{"formula": "C15 MgZn2", "sg": "Fd-3m", "lab value": "MgZn2 (phase not stated): band gap = 0 eV (metallic, no gap)", "xc": "HISS", "calculated band gap [eV]": 0.00}
{"formula": "Ca2CdTe3", "sg": "P-3m1", "xc": "HSE06 hybrid DFT", "calculated band gap [eV]": 1.83}
{"formula": "BiCsS2", "sg": "R-3m", "xc": "vdW-DF-C09", "volume [Å3/atom]": 30.0}
{"formula": "Ga4O7Sr", "sg": "C2/c", "xc": "N12-SX", "calculated minimum direct energy gap [eV]": 4.611}
{"formula": "AlGa2Y6Zn3", "sg": "Immm", "xc": "MS1", "calculated band gap [eV]": 0.00}
{"formula": "L12 Co3Ta", "sg": "Pm-3m", "xc": "PBEsol+SOC", "calculated band gap [eV]": 0.00}
{"formula": "AlCuIrZn", "sg": "I-4m2", "case": "cell parameters taken from IrCuZnGa", "xc": "HSE06 hybrid DFT", "calculated band gap [eV]": 0.00}
{"formula": "RuRhPt2", "sg": "P4/mmm", "xc": "BEEF-vdW", "formation energy per atom [eV atom⁻¹]": 0.05}
{"formula": "I7InPbSn", "sg": "Cm", "xc": "PET-OMAD-S (machine-learned potential)", "G_VRH [GPa]": 7.75, "VRH Young's modulus [GPa]": 19.65, "VRH Poisson's ratio": 0.267, "vL (polycrystal) [km/s]": 2.032, "polycrystalline transverse sound velocity [km/s]": 1.145, "elastic Debye temperature θD [K]": 113.5}
{"formula": "Ag2Cu2LaLuZn6", "sg": "Imm2", "case": "under biaxial strain of +1.6% in the (010) plane", "xc": "HSEsol", "density of electronic states g(E) within roughly 0.4 eV on either side of the Fermi level [states/eV per atom]": 0.406, "strain energy per atom [meV atom⁻¹]": 4.178, "average in-plane stress (σxx + σyy)/2 (tensile > 0) [GPa]": 2.247}
{"formula": "Ca3N2", "sg": "P-3m1", "case": "under biaxial strain of -2.4% in the (10-10) plane", "lab value": "unstrained Ca3N2 (α, anti-bixbyite, Ia-3): band gap = 1.55 eV", "xc": "GW (G0W0 from r²SCAN)", "calculated minimum direct energy gap [eV]": 3.010}
{"formula": "BP", "sg": "R-3m", "lab value": "BP (F-43m): smallest direct gap = 4.25 eV (film, photo- and electroreflectance)", "xc": "TASK", "calculated minimum direct energy gap [eV]": 3.063}
{"formula": "AsBiSe3", "sg": "R3m", "xc": "sX-LDA", "calculated band gap [eV]": 0.54}
{"formula": "ZrV4W", "sg": "F-43m", "xc": "HSE03", "volume [Å3/atom]": 15.0}
{"formula": "Pd5Ti3", "sg": "P4/mmm", "case": "under biaxial strain of -0.8% in the (110) plane", "lab value": "unstrained Pd5Ti3 (tetragonal tP8, P4/mmm): a = 3.263, c = 11.436 Å", "xc": "r2SCAN meta-GGA", "a [Å]": 3.273, "c-axis lattice parameter [Å]": 11.36, "ρ_calc [g/cc]": 9.224, "⟨dNN⟩ [Å]": 2.642, "d_min(Ti–first shell) [Å]": 2.592, "maximum first-shell Ti–neighbour separation r_max [Å]": 3.273}
{"formula": "MgNiP", "sg": "P4/nmm", "xc": "PET-OMat-S (machine-learned potential)", "bulk modulus B0 [GPa]": 106}
{"formula": "Al2LaRh3", "sg": "P6/mmm", "xc": "rev-vdW-DF2", "lowest zone-center optical phonon frequency (negative if imaginary) [cm⁻¹]": 29.57}
{"formula": "H6IrLa", "sg": "R-3m", "case": "under biaxial strain of +1.2% in the (11-20) plane", "xc": "r²SCAN+D3(BJ)", "calculated minimum direct energy gap [eV]": 3.350}
{"formula": "BrClF2Pb2", "sg": "P4mm", "xc": "PET-MAD-S 1.6 (machine-learned potential)", "G_VRH [GPa]": 18.78, "VRH Young's modulus [GPa]": 49.46, "elastic tensor component C11 [GPa]": 80.19, "elastic tensor component C12 [GPa]": 38.87, "elastic tensor component C13 [GPa]": 35.18, "elastic tensor component C33 [GPa]": 46.59}
{"formula": "Ag4Sr", "sg": "I4/mmm", "xc": "DFT (PBEsol)", "remark": "without LO-TO splitting", "highest phonon wavenumber at q = 0 (without LO–TO splitting) [cm⁻¹]": 194}
{"formula": "Mg2S3Te3Zn4", "sg": "P3m1", "xc": "DFT (PBEsol)", "elastic tensor component C13 [GPa]": 33.94, "elastic tensor component C33 [GPa]": 100.4, "elastic tensor component C44 [GPa]": 14.54, "VRH Poisson's ratio": 0.334, "vL (polycrystal) [km/s]": 4.271, "polycrystalline transverse sound velocity [km/s]": 2.135}
{"formula": "HfS6SnTi", "sg": "R3", "xc": "HSE06+D3(BJ)", "calculated band gap [eV]": 0.99}
{"formula": "BeCaHSb", "sg": "P3m1", "xc": "PBEsol+D3(BJ)", "effective mass of electrons [m_e]": 0.49}
{"formula": "YSc2In2N5", "sg": "Cm", "case": "+4.5% biaxial strain in the (001) plane", "xc": "r2SCAN meta-GGA", "maximum first-shell Sc–neighbour separation r_max [Å]": 2.547, "lattice strain Δd/d0 of the (001) planes [%]": -3.085}
{"formula": "ScPdCuSn", "sg": "F-43m", "xc": "r²SCAN+SOC", "volume [Å3/atom]": 16.9}
{"formula": "NiPd2Pt3Sb6", "sg": "R-3", "xc": "DFT (PBEsol)", "bulk modulus B0 [GPa]": 131}
{"formula": "AgNO3", "sg": "R-3c", "lab value": "AgNO3 (Pbca): formation enthalpy = -129 kJ/mol", "xc": "HSE06 hybrid DFT", "formation energy per atom [eV atom⁻¹]": -0.26}
{"formula": "Al2As2BSb", "sg": "Imm2", "case": "cell parameters taken from Ga2BAs2Sb", "xc": "DFT (PBEsol)", "calculated minimum direct energy gap [eV]": 1.284}
{"formula": "H2K2Se", "sg": "C2/c", "xc": "r²SCAN+SOC", "calculated band gap [eV]": 3.97}
{"formula": "ordered TiPtNiIn0.5Al0.5", "sg": "P-4m2", "case": "under uniaxial strain of +1% in the [001] direction", "xc": "r2SCAN meta-GGA", "lowest zone-center optical phonon frequency (negative if imaginary) [cm⁻¹]": 69.17}
{"formula": "Au5Ti", "sg": "Cmmm", "case": "at 10 GPa", "xc": "DFT-LDA", "density of electronic states g(E) within roughly 0.2 eV on either side of the Fermi level [states/eV per atom]": 0.811, "spin polarization P close to the Fermi level [%]": 14.50, "maximum spin magnetic moment on a single atom [μ_B]": 0.269}
{"formula": "C2Nb3Si2V", "sg": "P3m1", "case": "cell parameters taken from Nb3VGa2C2", "xc": "r2SCAN meta-GGA", "⟨dNN⟩ [Å]": 2.302, "mean distance between the silicon site and the 12 closest atoms [Å]": 2.922}